At the revPBE level, a neutral lead vacancy (V_Pb) in tetragonal MgO2Pb [P4/nmm] (32-atom cell, from the pure elements) (remark: doubtful: it includes the strain energy of another functional's geometry) shows an E_form of 4.4 eV.

At the PBE+D3(BJ) level, a sheet of γ-GaSe (4 layers) shows a calculated minimum direct band gap of 1.127 eV. In experiments on GaSe (R3m), the band gap is 2.3 eV (film, doped, 3 layers, 77 K, Scanning tunnelling spectroscopy).